Calculated properties

| compound | space group | case | theory | result | experiment |
|---|---|---|---|---|---|
| AuI | #67 | - | r2SCAN, averaged at 300 K | mean hole effective mass m<sub>h</sub>* 0.48 m_0 | - |
| NaSbO3 | Cmcm | temperature: 300 | Boltzmann equation in PET-MAD, on a structure that the potential relaxed and DFT didn't | average κ<sub>L</sub> at 300 K (MLIP, BTE) 11.99 W m-1 K-1; BTE-calculated κ<sub>latt</sub> in the direction of easiest heat flow at 300 K (ML interatomic potential) 21.02 W m-1 K-1; lattice contribution to the thermal conductivity at 300 K, minimized over direction (Boltzmann equation, ML interatomic potential) 3.12 W m-1 K-1; ratio of κ<sub>L</sub> along the most conductive direction to that along the least conductive at 300 K (Boltzmann transport, ML interatomic potential) 6.73; direction-averaged LTC in the isotopically pure limit at 300 K (MLP-based phonon BTE) 12.03 W m-1 K-1; MLIP-BTE average phonon linewidth normalized by frequency at 300 K 1.9 % | - |
| NdCo4B4 | P42/n, no. 86 | - | r2SCAN+rVV10, from the Fermi surface | mean plasma energy ħω_p 1.78 eV | - |
| YAg | Pm-3m | - | DFT-r2SCAN | E<sub>form</sub> -0.32 eV atom⁻¹ | formation enthalpy -53.6 kJ/mol, or -0.278 eV/atom |
| CsRb2KW2O8 | P-3m1 | - | DFT-r2SCAN | computed band gap 5.39 eV | - |
| Ni3PdN | Pm-3m | - | DFT-r2SCAN | D<sub>calc</sub> 9.22 g/cm^3; E<sub>compound</sub> − E<sub>competing</sub> phases -5 meV/atom; cohesive energy of the solid 4.58 eV atom⁻¹; density of states at the Fermi level 1.19 per eV per atom | - |
| FrHBr<sub>2</sub> | #12 | gap: HSE06 | the Bethe-Salpeter equation (on r2SCAN's bands) | BSE binding energy of the lowest singlet exciton 0.724 eV; singlet–triplet energy gap ΔE<sub>ST</sub> 1036.6 meV | - |
| Ga<sub>2</sub>GeI<sub>2</sub> | #119 | - | r2SCAN+rVV10 | magnetization M 0.00 μ_B/atom | - |